Relaxed structures from a DFT study of Ni on Dy's site in Dy2O3 (Ia-3)

They can include metastable forms and reference structures, such as a clean host or a free molecule. Learned potentials proposed many of the starting structures, and made any amorphous part.

A periodic cell (Dy31NiO48, atomic moments summing to 1 μB), relaxed in r2SCAN with forces of up to 0.14 eV/Å left:
80
Lattice="0 0 -10.5989 0 10.5989 0 10.5989 0 0" pbc="T T T"
Dy 7.94 2.315 -10.596
Dy 2.63 8.305 -10.587
Dy 5.261 0.06 -10.544
O 3.95 1.542 -9.748
O 6.801 3.961 -9.572
O 9.142 9.238 -9.555
O 1.473 6.692 -9.547
O 9.56 1.505 -9.226
O 1.034 3.812 -9.233
O 6.294 6.882 -9.235
O 6.704 1.04 -9.087
O 3.916 4.315 -9.104
O 9.213 6.366 -9.107
O 4.006 9.226 -9.028
O 1.404 9.627 -9.01
Dy 5.269 2.631 -8.309
Dy 10.579 7.933 -8.276
Dy 2.297 5.297 -7.958
Dy 7.604 5.305 -7.952
Ni 2.747 10.134 -7.85
Dy 8.309 10.596 -7.944
Dy 0.053 2.606 -7.629
Dy 5.269 7.973 -7.59
O 1.575 0.726 -6.872
O 9.265 4.22 -6.855
O 3.906 6.378 -6.789
O 6.66 9.553 -6.804
O 6.394 3.857 -6.692
O 1.029 6.775 -6.667
O 9.536 9.07 -6.666
O 4.439 1.677 -6.545
O 1.511 3.848 -6.371
O 6.766 6.692 -6.354
O 3.668 9.329 -6.402
O 9.193 1.352 -6.349
Dy 5.296 0.056 -5.353
Dy 2.721 2.254 -5.341
Dy 7.951 2.974 -5.337
Dy 0.003 5.264 -5.308
Dy 5.292 5.28 -5.32
Dy 2.625 7.602 -5.292
Dy 7.93 8.287 -5.289
Dy 0.052 10.536 -5.307
O 6.81 1.369 -4.267
O 3.791 3.916 -4.262
O 9.107 6.652 -4.271
O 1.508 9.196 -4.2
O 1.049 1.47 -3.971
O 9.539 3.79 -3.953
O 4.247 6.811 -3.939
O 6.331 9.117 -3.932
O 3.936 1.018 -3.781
O 6.669 4.245 -3.825
O 1.366 6.337 -3.831
O 9.236 9.537 -3.802
Dy 5.299 2.647 -2.993
Dy 10.59 7.935 -2.98
Dy 2.996 5.307 -2.661
Dy 8.276 5.293 -2.663
Dy 2.317 0.005 -2.633
Dy 7.6 10.594 -2.647
Dy 0.006 2.648 -2.339
Dy 5.293 7.975 -2.305
O 9.237 1.04 -1.486
O 1.351 4.282 -1.532
O 6.668 6.36 -1.505
O 6.348 1.49 -1.369
O 4.267 3.853 -1.402
O 9.541 6.788 -1.377
O 3.918 9.551 -1.433
O 1.03 9.099 -1.325
O 1.487 1.393 -1.068
O 9.102 3.919 -1.066
O 3.788 6.702 -1.035
O 6.789 9.233 -1.041
Dy 0.007 0.049 -0.001
Dy 2.668 3.016 -0.02
Dy 5.29 5.317 -0.003
Dy 10.584 5.292 -0.009
Dy 7.947 7.632 -0.013

A periodic cell (Dy31NiO48, atomic moments summing to 2.9 μB), relaxed in r2SCAN with forces of up to 0.12 eV/Å left:
80
Lattice="0 0 -10.5989 0 10.5989 0 10.5989 0 0" pbc="T T T"
Dy 0.026 0.032 -10.572
Dy 7.947 2.308 -10.597
Dy 2.648 8.32 -10.564
Dy 5.267 0.042 -10.549
O 3.931 1.521 -9.74
O 6.797 3.946 -9.57
O 9.128 9.235 -9.551
O 1.484 6.684 -9.55
O 9.563 1.498 -9.217
O 1.034 3.813 -9.232
O 6.305 6.856 -9.232
O 6.703 1.042 -9.092
O 3.917 4.304 -9.103
O 9.211 6.35 -9.112
O 4.125 9.236 -9.099
O 1.411 9.569 -8.987
Dy 5.261 2.617 -8.315
Dy 10.585 7.933 -8.279
Dy 2.299 5.297 -7.958
Dy 7.597 5.296 -7.956
Dy 8.3 10.596 -7.947
Ni 2.788 10.271 -7.782
Dy 0.045 2.622 -7.624
Dy 5.276 7.973 -7.621
O 1.531 0.872 -6.906
O 9.244 4.231 -6.834
O 3.908 6.387 -6.796
O 6.648 9.55 -6.801
O 6.362 3.828 -6.684
O 1.025 6.772 -6.664
O 9.54 9.081 -6.665
O 4.344 1.557 -6.623
O 1.505 3.878 -6.358
O 6.774 6.687 -6.358
O 3.637 9.3 -6.406
O 9.177 1.356 -6.346
Dy 5.3 0.044 -5.336
Dy 2.705 2.278 -5.332
Dy 7.95 2.978 -5.33
Dy 5.296 5.292 -5.319
Dy 10.592 5.268 -5.304
Dy 2.614 7.575 -5.284
Dy 7.932 8.284 -5.296
Dy 0.025 10.549 -5.3
O 6.796 1.366 -4.279
O 3.799 3.923 -4.269
O 9.103 6.663 -4.26
O 1.511 9.206 -4.226
O 1.052 1.477 -3.976
O 9.539 3.788 -3.945
O 4.248 6.808 -3.934
O 6.337 9.111 -3.932
O 3.935 1.029 -3.794
O 6.671 4.252 -3.824
O 1.361 6.338 -3.815
O 9.246 9.554 -3.813
Dy 5.304 2.652 -2.991
Dy 10.595 7.94 -2.975
Dy 2.998 5.308 -2.652
Dy 8.282 5.29 -2.655
Dy 2.317 0.002 -2.635
Dy 7.605 0.002 -2.642
Dy 0.004 2.642 -2.331
Dy 5.295 7.969 -2.301
O 9.247 1.026 -1.477
O 1.354 4.274 -1.531
O 6.671 6.353 -1.502
O 3.921 9.554 -1.457
O 6.365 1.5 -1.384
O 4.263 3.846 -1.401
O 9.544 6.794 -1.377
O 1.043 9.103 -1.327
O 1.49 1.386 -1.065
O 9.108 3.916 -1.06
O 6.798 9.229 -1.051
O 3.795 6.698 -1.029
Dy 2.663 3.013 -0.018
Dy 5.294 5.308 -0.004
Dy 10.59 5.298 -0.009
Dy 7.949 7.625 -0.009

A periodic cell (Dy31NiO48, charge +2, atomic moments summing to 0.9 μB), relaxed in r2SCAN with forces of up to 0.14 eV/Å left:
80
Lattice="0 0 -10.5989 0 10.5989 0 10.5989 0 0" pbc="T T T"
Dy 0.043 0.067 -10.581
Dy 7.96 7.634 -10.595
Dy 2.674 8.344 -10.561
O 6.777 3.934 -9.552
O 9.198 9.247 -9.556
O 1.499 6.721 -9.544
O 3.547 1.252 -9.37
O 9.54 1.509 -9.235
O 1.026 3.836 -9.249
O 6.288 6.855 -9.241
O 6.654 1.062 -9.114
O 3.914 4.212 -9.115
O 9.217 6.376 -9.083
O 4.185 9.345 -9.068
O 1.589 9.694 -8.952
Dy 5.282 2.636 -8.292
Dy 0.034 7.959 -8.268
Ni 3.022 0 -7.959
Dy 2.308 5.296 -7.959
Dy 7.605 5.295 -7.959
Dy 8.301 10.596 -7.958
Dy 0.033 2.635 -7.651
Dy 5.281 7.957 -7.624
O 1.592 0.902 -6.966
O 4.184 1.247 -6.85
O 9.218 4.216 -6.834
O 3.915 6.377 -6.802
O 6.654 9.531 -6.804
O 6.287 3.737 -6.675
O 1.024 6.757 -6.67
O 9.54 9.083 -6.683
O 3.548 9.336 -6.545
O 9.2 1.346 -6.361
O 1.5 3.872 -6.373
O 6.778 6.659 -6.366
Dy 2.674 2.25 -5.355
Dy 7.96 2.959 -5.322
Dy 5.29 5.298 -5.305
Dy 10.585 5.263 -5.315
Dy 2.601 7.593 -5.318
Dy 7.953 8.263 -5.31
Dy 0.044 10.525 -5.339
Dy 5.311 10.565 -5.315
O 6.774 1.337 -4.305
O 3.799 3.9 -4.288
O 9.118 6.662 -4.254
O 1.519 9.201 -4.223
O 1.068 1.484 -4.009
O 3.939 1.024 -3.859
O 9.539 3.784 -3.947
O 4.238 6.81 -3.943
O 6.34 9.095 -3.936
O 6.672 4.236 -3.829
O 1.375 6.337 -3.824
O 9.256 9.559 -3.83
Dy 5.293 2.65 -3.015
Dy 10.598 7.944 -2.968
Dy 3.004 5.296 -2.66
Dy 8.274 5.297 -2.66
Dy 2.333 10.596 -2.66
Dy 7.617 10.595 -2.661
Dy 0 2.65 -2.353
Dy 5.294 7.943 -2.303
O 9.256 1.036 -1.491
O 1.376 4.255 -1.493
O 6.671 6.356 -1.489
O 3.939 9.57 -1.459
O 6.341 1.5 -1.383
O 4.238 3.785 -1.375
O 9.54 6.808 -1.372
O 1.068 9.108 -1.31
O 1.52 1.39 -1.094
O 9.117 3.931 -1.065
O 3.798 6.694 -1.031
O 6.775 9.257 -1.014
Dy 5.314 0.027 -0.006
Dy 7.954 2.329 -0.009
Dy 2.6 2.999 -0.004
Dy 5.289 5.295 -0.013
Dy 10.584 5.33 -0.004

A periodic cell (Dy31NiO48, charge +2, atomic moments summing to 2.8 μB), relaxed in r2SCAN with forces of up to 0.14 eV/Å left:
80
Lattice="0 0 -10.5989 0 10.5989 0 10.5989 0 0" pbc="T T T"
Dy 5.315 0.012 -10.595
Dy 0.028 0.058 -10.597
Dy 2.68 8.326 -10.573
O 6.78 3.931 -9.552
O 9.194 9.241 -9.557
O 1.496 6.723 -9.541
O 3.621 1.282 -9.421
O 9.544 1.511 -9.24
O 1.03 3.835 -9.248
O 6.302 6.841 -9.242
O 6.665 1.054 -9.11
O 3.918 4.208 -9.107
O 9.219 6.372 -9.085
O 4.174 9.268 -9.12
O 1.554 9.71 -8.946
Dy 5.289 2.625 -8.281
Dy 0.018 7.947 -8.266
Ni 2.916 0.008 -7.956
Dy 2.303 5.295 -7.959
Dy 7.603 5.295 -7.959
Dy 8.306 10.595 -7.959
Dy 0.019 2.645 -7.653
Dy 5.292 7.966 -7.639
O 1.548 0.896 -6.966
O 4.168 1.325 -6.798
O 9.218 4.22 -6.832
O 3.919 6.382 -6.812
O 6.664 9.539 -6.807
O 6.302 3.747 -6.674
O 1.031 6.757 -6.671
O 9.545 9.082 -6.678
O 3.616 9.303 -6.506
O 9.192 1.352 -6.36
O 1.495 3.874 -6.374
O 6.78 6.66 -6.365
Dy 2.676 2.269 -5.344
Dy 7.962 2.963 -5.318
Dy 5.294 5.3 -5.306
Dy 10.588 5.27 -5.308
Dy 2.612 7.589 -5.309
Dy 7.949 8.265 -5.31
Dy 0.027 10.535 -5.32
Dy 5.311 10.58 -5.326
O 6.78 1.343 -4.302
O 3.799 3.904 -4.282
O 9.114 6.663 -4.255
O 1.521 9.207 -4.236
O 1.062 1.484 -3.999
O 9.54 3.788 -3.943
O 4.244 6.802 -3.943
O 6.339 9.101 -3.937
O 3.94 1.028 -3.848
O 6.67 4.242 -3.83
O 1.373 6.334 -3.82
O 9.252 9.555 -3.825
Dy 5.294 2.647 -3.011
Dy 0.004 7.938 -2.97
Dy 2.999 5.297 -2.659
Dy 8.278 5.296 -2.659
Dy 2.332 10.594 -2.659
Dy 7.613 10.595 -2.661
Dy 0.003 2.654 -2.348
Dy 5.293 7.945 -2.31
O 9.253 1.038 -1.493
O 1.375 4.258 -1.498
O 6.669 6.351 -1.488
O 3.942 9.565 -1.472
O 6.34 1.492 -1.383
O 4.244 3.789 -1.377
O 9.54 6.809 -1.374
O 1.064 9.111 -1.318
O 1.521 1.387 -1.086
O 9.115 3.93 -1.062
O 3.799 6.688 -1.035
O 6.784 9.249 -1.021
Dy 7.949 2.328 -0.01
Dy 2.611 3.001 -0.01
Dy 5.294 5.29 -0.015
Dy 10.59 5.324 -0.013
Dy 7.961 7.629 0.001

A periodic cell (Dy31NiO48, charge +2, atomic moments summing to 4.6 μB), relaxed in r2SCAN with forces of up to 0.18 eV/Å left:
80
Lattice="0 0 -10.5989 0 10.5989 0 10.5989 0 0" pbc="T T T"
Dy 0.022 0.034 -10.587
O 6.804 3.941 -9.556
O 1.492 6.684 -9.556
O 9.161 9.24 -9.559
O 4.304 9.02 -9.251
O 3.554 1.163 -9.224
O 9.539 1.502 -9.234
O 1.034 3.824 -9.241
O 6.33 6.82 -9.236
O 6.64 1.055 -9.111
O 3.925 4.175 -9.109
O 9.227 6.37 -9.103
O 1.498 9.619 -9.013
Dy 5.337 2.674 -8.251
Dy 0.029 7.96 -8.277
Dy 2.309 5.29 -7.959
Dy 7.64 5.297 -7.957
Dy 8.294 10.592 -7.958
Ni 2.776 0.066 -7.933
Dy 0.012 2.644 -7.635
Dy 5.341 7.898 -7.614
O 1.462 0.978 -6.895
O 9.227 4.231 -6.815
O 3.93 6.369 -6.8
O 6.65 9.535 -6.805
O 4.245 1.52 -6.694
O 6.346 3.784 -6.675
O 1.039 6.762 -6.682
O 9.545 9.095 -6.679
O 3.577 9.376 -6.744
O 9.152 1.357 -6.356
O 1.49 3.9 -6.368
O 6.804 6.651 -6.351
Dy 5.319 0.026 -5.345
Dy 2.647 2.308 -5.313
Dy 7.973 2.973 -5.306
Dy 5.303 5.297 -5.288
Dy 10.591 5.28 -5.312
Dy 2.609 7.587 -5.333
Dy 7.954 8.279 -5.303
Dy 0.015 10.564 -5.319
O 6.776 1.349 -4.301
O 3.801 3.92 -4.259
O 9.113 6.668 -4.258
O 1.546 9.223 -4.281
O 1.051 1.483 -3.957
O 4.248 6.819 -3.956
O 9.556 3.793 -3.933
O 6.326 9.117 -3.947
O 3.937 1.021 -3.846
O 6.674 4.238 -3.815
O 1.387 6.351 -3.845
O 9.248 9.555 -3.822
Dy 5.291 2.646 -3.005
Dy 0.003 7.94 -2.991
Dy 7.62 0.001 -2.671
Dy 2.988 5.301 -2.662
Dy 8.285 5.298 -2.656
Dy 2.326 10.595 -2.665
Dy 0.001 2.65 -2.332
Dy 5.289 7.951 -2.316
O 9.248 1.04 -1.497
O 1.385 4.247 -1.485
O 6.669 6.358 -1.497
O 3.935 9.572 -1.456
O 6.329 1.48 -1.377
O 4.247 3.782 -1.366
O 9.552 6.805 -1.382
O 1.046 9.109 -1.36
O 9.112 3.926 -1.056
O 3.8 6.676 -1.052
O 1.55 1.369 -1.041
O 6.785 9.252 -1.027
Dy 7.956 2.319 -0.013
Dy 2.6 3.017 -0.006
Dy 5.303 5.288 -0.02
Dy 10.587 5.314 -0.006
Dy 7.973 7.625 -0.004
Dy 2.622 8.284 -0.015
Dy 5.352 10.589 -0.017

A periodic cell (Dy31NiO48, charge -2, atomic moments summing to 1 μB), relaxed in r2SCAN with forces of up to 0.16 eV/Å left:
80
Lattice="0 0 -10.5989 0 10.5989 0 10.5989 0 0" pbc="T T T"
Dy 2.619 8.312 -10.576
O 3.812 1.378 -9.564
O 6.796 3.921 -9.574
O 1.495 6.628 -9.598
O 8.898 9.062 -9.361
O 9.498 1.547 -9.185
O 1.066 3.809 -9.225
O 6.34 6.762 -9.239
O 4.352 9.127 -9.227
O 6.676 1.058 -9.113
O 3.934 4.251 -9.119
O 9.228 6.252 -9.149
O 1.518 9.372 -8.922
Dy 5.307 2.641 -8.311
Dy 10.578 7.992 -8.341
Dy 2.304 5.307 -7.983
Dy 7.616 5.287 -7.979
Dy 3.007 10.572 -7.964
Dy 8.315 10.586 -7.994
Dy 0.019 2.642 -7.612
Dy 5.345 7.964 -7.621
O 1.408 1.063 -6.804
O 9.232 4.246 -6.812
O 3.949 6.345 -6.829
O 6.695 9.568 -6.781
O 4.297 1.508 -6.66
O 6.351 3.802 -6.685
O 1.039 6.777 -6.706
O 9.588 9.105 -6.642
O 1.517 3.929 -6.352
O 6.819 6.669 -6.354
O 9.134 1.386 -6.334
O 3.853 9.218 -6.342
Dy 2.648 7.605 -5.351
Dy 2.67 2.298 -5.305
Dy 7.964 2.985 -5.315
Dy 0.005 5.306 -5.336
Dy 5.308 5.304 -5.318
Dy 7.978 8.304 -5.308
Dy 0.022 10.597 -5.32
Dy 5.322 10.595 -5.293
O 6.821 1.369 -4.255
O 3.813 3.939 -4.263
O 9.104 6.659 -4.296
O 1.502 9.216 -4.345
O 1.064 1.494 -3.962
O 9.558 3.813 -3.961
O 4.265 6.812 -3.952
O 1.391 6.319 -3.854
O 6.373 9.102 -3.927
O 3.94 1.034 -3.81
O 6.67 4.25 -3.826
O 9.251 9.557 -3.808
Dy 5.303 2.636 -3.004
Dy 0.038 7.944 -3.001
Dy 3.007 5.33 -2.653
Dy 8.29 5.311 -2.676
Dy 7.667 0.007 -2.63
Dy 2.296 10.527 -2.631
Dy 0.033 2.662 -2.357
Dy 5.306 7.966 -2.309
O 9.232 1.145 -1.56
O 1.395 4.273 -1.524
O 6.655 6.327 -1.535
O 1.276 8.87 -1.539
O 3.988 9.585 -1.497
O 6.354 1.504 -1.389
O 4.259 3.799 -1.393
O 9.552 6.793 -1.406
O 1.594 1.378 -1.157
O 9.082 3.968 -1.089
O 6.818 9.223 -1.068
O 3.832 6.676 -1.041
Ni 0.022 1.117 -0.068
Dy 5.326 0 -0.007
Dy 7.981 2.314 -0.034
Dy 2.64 2.975 -0.023
Dy 0.002 5.296 -0.029
Dy 5.302 5.295 -0.019
Dy 7.965 7.601 -0.001

A periodic cell (Dy31NiO48, charge -2, atomic moments summing to 1 μB), relaxed in r2SCAN with forces of up to 0.20 eV/Å left:
80
Lattice="0 0 -10.5989 0 10.5989 0 10.5989 0 0" pbc="T T T"
Ni 0.339 0.364 -9.632
O 3.848 1.379 -9.559
O 6.801 3.905 -9.588
O 1.49 6.685 -9.562
O 8.877 9.068 -9.369
O 9.544 1.529 -9.254
O 1.046 3.831 -9.23
O 6.322 6.76 -9.244
O 4.267 9.116 -9.224
O 6.688 1.045 -9.127
O 3.941 4.259 -9.098
O 9.224 6.283 -9.123
O 1.379 9.532 -9.079
Dy 5.32 2.642 -8.32
Dy 10.539 7.97 -8.339
Dy 2.994 0.025 -7.976
Dy 2.298 5.308 -7.976
Dy 7.609 5.271 -7.981
Dy 8.283 10.582 -7.979
Dy 0.038 2.624 -7.624
Dy 5.307 7.949 -7.63
O 1.401 1.036 -6.753
O 9.226 4.234 -6.816
O 3.931 6.34 -6.814
O 6.665 9.552 -6.801
O 4.263 1.499 -6.685
O 6.351 3.791 -6.68
O 1.026 6.787 -6.704
O 9.565 9.091 -6.648
O 9.125 1.379 -6.353
O 1.508 3.921 -6.36
O 6.794 6.655 -6.368
O 3.802 9.216 -6.369
Dy 2.644 2.286 -5.29
Dy 7.967 2.974 -5.3
Dy 5.299 5.29 -5.313
Dy 10.59 5.289 -5.327
Dy 2.628 7.602 -5.333
Dy 7.952 8.279 -5.315
Dy 5.284 10.582 -5.311
Dy 10.592 10.59 -5.294
O 6.773 1.36 -4.29
O 3.8 3.927 -4.264
O 9.079 6.638 -4.292
O 1.473 9.21 -4.338
O 1.033 1.483 -3.957
O 4.247 6.793 -3.95
O 6.322 9.07 -3.965
O 9.568 3.805 -3.946
O 1.371 6.317 -3.85
O 3.917 1.02 -3.825
O 6.667 4.234 -3.816
O 9.209 9.526 -3.815
Dy 5.276 2.624 -3.004
Dy 0.013 7.941 -3.005
Dy 7.613 0.002 -2.668
Dy 2.984 5.307 -2.651
Dy 8.3 5.279 -2.659
Dy 2.274 10.557 -2.612
Dy 0.025 2.598 -2.303
Dy 5.297 7.946 -2.321
O 9.084 1.231 -1.723
O 1.385 4.3 -1.489
O 6.649 6.312 -1.538
O 1.244 8.886 -1.534
O 3.974 9.566 -1.504
O 6.288 1.479 -1.387
O 4.248 3.8 -1.391
O 9.535 6.791 -1.401
O 1.628 1.448 -1.186
O 6.799 9.204 -1.076
O 9.111 3.958 -1.033
O 3.814 6.667 -1.048
Dy 7.995 2.261 -0.076
Dy 2.624 2.956 -0.014
Dy 0.006 5.308 -0.025
Dy 5.297 5.273 -0.022
Dy 7.942 7.596 -0.01
Dy 2.628 8.292 -0.029
Dy 5.316 10.583 -0.011

A periodic cell (Dy63NiO96, charge -1, atomic moments summing to 2 μB), relaxed in r2SCAN:
160
Lattice="-10.5989 -10.5989 0 -10.5989 0 -10.5989 0 -10.5989 -10.5989" pbc="T T T"
O -12.062 -11.954 -20.201
O -14.847 -14.392 -19.832
O -17.266 -16.941 -19.694
Dy -13.584 -15.885 -18.554
Dy -12.851 -10.61 -18.606
Dy -15.889 -13.241 -18.208
Dy -10.592 -7.975 -18.231
O -17.266 -14.845 -17.389
O -14.515 -11.639 -17.401
O -9.219 -9.548 -17.375
O -16.94 -19.692 -17.266
O -14.844 -17.387 -17.267
O -11.628 -12.091 -17.281
O -19.692 -17.265 -16.94
O -14.398 -14.522 -16.943
O -12.086 -9.229 -16.95
Dy -13.242 -18.207 -15.89
Dy -15.895 -15.896 -15.897
Dy -10.599 -15.896 -15.898
Dy -18.553 -13.585 -15.889
Dy -13.242 -12.896 -15.913
Dy -10.598 -10.594 -15.902
Dy -7.944 -8.285 -15.896
O -12.097 -14.525 -14.852
O -14.403 -9.228 -14.853
O -14.392 -19.831 -14.846
O -17.386 -17.266 -14.845
O -9.104 -11.971 -14.849
O -11.64 -17.403 -14.515
O -16.942 -14.398 -14.523
O -14.851 -12.097 -14.526
O -9.551 -9.101 -14.519
O -11.645 -6.801 -14.529
O -14.522 -16.942 -14.399
O -9.229 -14.853 -14.4
O -19.83 -14.849 -14.396
O -11.972 -11.642 -14.404
O -6.668 -9.553 -14.396
Dy -15.886 -18.553 -13.584
Dy -10.601 -13.249 -13.593
Dy -12.913 -5.302 -13.253
Dy -18.206 -15.888 -13.242
Dy -12.896 -15.912 -13.243
Dy -13.593 -10.6 -13.25
Dy -8.292 -10.598 -13.249
Dy -2.965 -10.607 -13.222
Dy -5.303 -13.252 -12.912
Dy -15.91 -13.243 -12.897
Dy -10.599 -7.946 -12.906
Dy -10.613 -18.61 -12.849
O -11.958 -20.205 -12.055
O -9.23 -16.957 -12.086
O -14.525 -14.853 -12.097
O -17.275 -11.627 -12.093
O -6.679 -11.645 -12.095
O -11.97 -9.556 -12.094
O -9.226 -6.345 -12.094
O -11.641 -14.405 -11.971
O -20.182 -12.082 -11.974
O -9.558 -12.093 -11.97
O -14.849 -9.103 -11.97
O -4.246 -9.111 -11.968
O -6.344 -6.795 -11.969
O -11.652 -3.821 -11.981
O -3.823 -11.979 -11.65
O -12.094 -17.282 -11.629
O -17.399 -14.515 -11.64
O -6.803 -14.53 -11.644
O -14.401 -11.972 -11.642
O -9.102 -9.225 -11.64
O -12.094 -6.676 -11.645
Ni -10.595 -21.184 -10.587
Dy -7.976 -18.236 -10.591
Dy -10.595 -15.905 -10.599
Dy -13.249 -13.594 -10.6
Dy -18.604 -12.852 -10.614
Dy -7.949 -12.906 -10.599
Dy -15.901 -10.599 -10.594
Dy -10.598 -10.597 -10.598
Dy -5.295 -10.598 -10.603
Dy -13.249 -8.29 -10.598
Dy -2.592 -8.348 -10.586
Dy -7.948 -7.601 -10.596
Dy -10.602 -5.291 -10.6
Dy -5.298 -5.299 -10.598
Dy -13.223 -2.963 -10.606
O -9.103 -14.521 -9.553
O -12.094 -11.97 -9.557
O -6.795 -9.225 -9.555
O -14.397 -6.666 -9.554
O -3.795 -6.683 -9.556
O -9.104 -3.913 -9.566
O -17.374 -9.219 -9.548
O -9.548 -17.377 -9.219
O -14.854 -14.401 -9.228
O -16.952 -12.084 -9.227
O -6.348 -12.093 -9.227
O -11.639 -9.102 -9.227
O -0.996 -9.136 -9.238
O -9.556 -6.791 -9.226
O -11.971 -14.851 -9.104
O -9.227 -11.64 -9.102
O -14.519 -9.55 -9.101
O -3.918 -9.568 -9.104
O -6.672 -6.343 -9.1
O -11.968 -4.243 -9.112
O -9.246 -0.984 -9.15
Dy -10.587 -2.586 -8.351
Dy -10.598 -13.25 -8.291
Dy -5.287 -7.954 -8.3
Dy -15.896 -7.944 -8.286
Dy -18.234 -10.59 -7.977
Dy -8.302 -5.284 -7.953
Dy -2.991 -5.308 -7.955
Dy -8.286 -15.897 -7.946
Dy -12.906 -10.598 -7.948
Dy -7.604 -10.596 -7.947
Dy -10.597 -7.946 -7.603
Dy -5.312 -2.643 -7.613
O -14.53 -11.643 -6.801
O -9.226 -9.554 -6.793
O -1.368 -6.352 -6.806
O -11.969 -6.343 -6.796
O -6.676 -4.254 -6.798
O -9.554 -14.398 -6.669
O -11.647 -12.095 -6.677
O -6.346 -9.101 -6.67
O -4.256 -6.799 -6.674
O -9.558 -3.793 -6.683
O -3.812 -3.931 -6.352
O -6.807 -1.366 -6.352
O -6.795 -11.97 -6.345
O -12.094 -9.225 -6.348
O -9.101 -6.67 -6.344
Dy -13.254 -12.912 -5.302
Dy -10.6 -10.603 -5.294
Dy -5.301 -10.599 -5.297
Dy -7.956 -8.302 -5.283
Dy -2.646 -7.613 -5.31
Dy -5.303 -5.301 -5.3
Dy -0.001 -5.301 -5.301
Dy -7.956 -2.99 -5.307
Dy -5.3 0.001 -5.299
O -9.112 -11.968 -4.253
O -6.801 -6.675 -4.254
O -1.507 -3.935 -4.261
O -9.569 -9.107 -3.913
O -6.354 -3.811 -3.93
O -4.259 -1.504 -3.932
O -11.979 -11.65 -3.821
O -6.684 -9.558 -3.795
O -3.933 -6.353 -3.81
Dy -10.604 -13.227 -2.969
Dy -5.309 -7.957 -2.99
Dy -8.349 -10.592 -2.589
Dy -7.615 -5.312 -2.644
O -3.934 -4.258 -1.505
O -6.353 -6.807 -1.366
O -9.147 -9.251 -0.985
Dy -5.301 -5.3 -0.001
